Computed values

We ran DD-r2SCANH on B₂O₃ (space group No. 146) and found that its excess of the least direct gap over the band gap by DD-r2SCANH is 0.30 eV. We ran r2SCAN+rVV10 on Ge₃KO₉Ta (space group No. 188) and found that its volume is 15.2 Å³/atom. In the lab, it shows a volume of 15.25 Å³/atom (diffraction). When Hg₄Mg₆P₁₀Sr₅ (space group No. 12) is calculated with r²SCAN, the density is 4.80 g/cm³ and the energy above competing phases is 27 meV/atom. When O₂Se (space group No. 76) is calculated with r2SCAN+rVV10, the density is 3.81 g/cm³ and the cohesive energy is 3.50 eV/atom. As measured, O2Se (selenolite, tetragonal, P42/mbc) has a density of 4.161 g/cm³ (299 K, X-ray diffraction). We ran GGA-PBEsol on cubic BaZrO3 (space group Pm-3m) and found that its electronic permittivity is 4.93, its lowest optical vibration at Γ is 88 cm⁻¹, its highest vibration at Γ, with the longitudinal shift is 691 cm⁻¹ and its mean frequency of the polar vibrations is 101 cm⁻¹. When it is measured, the electronic permittivity is 4. We ran r2SCAN+rVV10 on Ir₄SeTe₇ (space group No. 156) and found that its volume is 23.8 Å³/atom. When Sb₂Se₂Te (space group No. 166) is calculated with r2SCAN+rVV10, the volume is 28.9 Å³/atom. When Sb2Se2Te (R3m) is measured, the volume is 28.79 Å³/atom (diffraction). We ran GGA-PBEsol on BaIn2O4 (space group Fd-3m) and found that its formation energy is -1.93 eV/atom. We ran r²SCAN on Zr3TiO8 (space group I-42m) and found that its static dielectric constant is 38.5. We ran r²SCAN on Fe₂P₂Th (space group No. 139) and found that its formation energy is -0.86 eV/atom. We ran r2SCAN+rVV10 on TeO2 (space group P212121) (no spin) and found that its volume is 15.1 Å³/atom. Experimentally, TeO2 (P212121) has a volume of 15.23 Å³/atom (diffraction). We ran r2SCAN+rVV10 on CsNa2Bi (space group Pmmn) and found that its net magnetic moment is 0.00 μB/atom. We ran anisotropic Eliashberg theory in PBEsol on La₂Th (space group No. 139) and found that its superconducting temperature by anisotropic Eliashberg theory is 2.6 K. We ran r²SCAN on RbBaIrH6 (space group R-3m) and found that its density is 5.03 g/cm³, its energy above competing phases is -48 meV/atom and its cohesive energy is 3.29 eV/atom. We ran r²SCAN on Bi₂O₆Sr (space group No. 162) and found that its hole mass in the heaviest direction is 9.53 mₑ, its holes' distance to the next band at their edge is 0.42 eV, its electrons' least distance to the next band, among the states near their edge is 2.16 eV, its holes' least distance to the next band, among the states near their edge is 0.08 eV, its distance from the electrons' edge to the other spin's is 0.00 eV and its distance from the holes' edge to the other spin's is 0.00 eV. When MoSeTa (space group No. 129) (no spin) is calculated with r2SCAN+D4, the density is 10.64 g/cm³ and the states at Fermi level is 0.48 per eV per atom. When antifluorite GeMg₂ is calculated with r2SCAN+rVV10, the net magnetic moment is 0.00 μB/atom. We ran r2SCAN+rVV10 on Sr2SiS4 (space group P21) and found that its formation energy is -1.84 eV/atom. We ran r²SCAN on NaSeTl (space group No. 216) (remark: without LO-TO splitting) and found that its highest zone-center phonon frequency is 177 cm-1. We ran r2SCAN+rVV10 on FO₃Ti₂ (space group No. 123) and found that its net magnetic moment is 0.00 μB/atom. When CCl₂Mo₂ (space group No. 164) is calculated with r2SCAN+D4, the theoretical band gap is 0.54 eV. We ran r²SCAN on B₃Ge₂Li₂O₁₂V (space group No. 82) and found that its net magnetic moment is 0.00 μB/atom. When RhSbSe (space group No. 198) (carriers: electrons) is calculated with HSE06 with spin-orbit coupling where it matters, the mean electron effective mass is 1.62 m_e. We ran GGA-PBEsol on GaHN₂Ti₄ (space group No. 156) and found that its volume is 10.9 Å³/atom. When CsMnSb (space group No. 129) is calculated with r2SCAN+rVV10, the density-of-states mass of the electrons is 0.53 mₑ, the electron mass in the lightest direction is 0.38 mₑ, the electron mass in the heaviest direction is 1.15 mₑ, the electrons' distance to the next band at their edge is 0.28 eV, the density-of-states mass of the holes is 2.45 mₑ and the hole mass in the lightest direction is 0.57 mₑ. When BaCu₇P₁₆Tl₃ (space group No. 218) (temperature: 300, mass of: Tl, mass: 70.0) is calculated with Boltzmann equation in r2SCAN, with Tl's mass set to 70, the mean lattice thermal conductivity at 300 K by the Boltzmann equation in r2SCAN, with one element's mass changed is 2.34 W/(m K), the lattice thermal conductivity in its best direction at 300 K by the Boltzmann equation in r2SCAN, with one element's mass changed is 2.34 W/(m K), the lattice thermal conductivity in its worst direction at 300 K by the Boltzmann equation in r2SCAN, with one element's mass changed is 2.34 W/(m K), the ratio of the best direction's lattice thermal conductivity to the worst's at 300 K by the Boltzmann equation in r2SCAN, with one element's mass changed is 1.00, the mean lattice thermal conductivity with one isotope of each element at 300 K by the Boltzmann equation in r2SCAN, with one element's mass changed is 2.35 W/(m K) and the mean width of the phonons, as a share of their frequency, at 300 K by the Boltzmann equation in r2SCAN, with one element's mass changed is 1.8 %. When GeSeTe₃Zr (space group No. 11) (temperature: 300, carriers: holes, doping: 18) is calculated with strained cells' stresses (r2SCAN+rVV10), the longitudinal modulus, as AMSET was given it is 47 GPa. When double perovskite Ca₂O₆ScTa (temperature: 300, grain: 20) is calculated with Boltzmann equation in r2SCAN, the mean lattice thermal conductivity at 300 K by the Boltzmann equation in r2SCAN is 5.01 W/(m K), the lattice thermal conductivity in its worst direction at 300 K by the Boltzmann equation in r2SCAN is 4.48 W/(m K), the ratio of the best direction's lattice thermal conductivity to the worst's at 300 K by the Boltzmann equation in r2SCAN is 1.21, the mean width of the phonons, as a share of their frequency, at 300 K by the Boltzmann equation in r2SCAN is 2.2 %, the share of the lattice thermal conductivity that is tunnelling between modes at 300 K by the Boltzmann equation in r2SCAN is 12 % and the lattice thermal conductivity in r2SCAN at 300 K in grains of 20 nm is 2.5 W/(m K). We ran HSE06 on Cs₂F₃Li (space group No. 63) and found that its theoretical least direct gap is 7.74 eV. When Al₄HfTiZn₂ (space group No. 123) is calculated with r²SCAN, the phonon-limited resistivity at 300 K is 7.2 μΩ cm. We ran r²SCAN on Br₂O₃Sr₂Te (space group No. 1) and found that its volume is 25.3 Å³/atom. When AlCs₂NaSb₂ (space group No. 72) is calculated with r2SCAN+rVV10, the volume is 36.4 Å³/atom.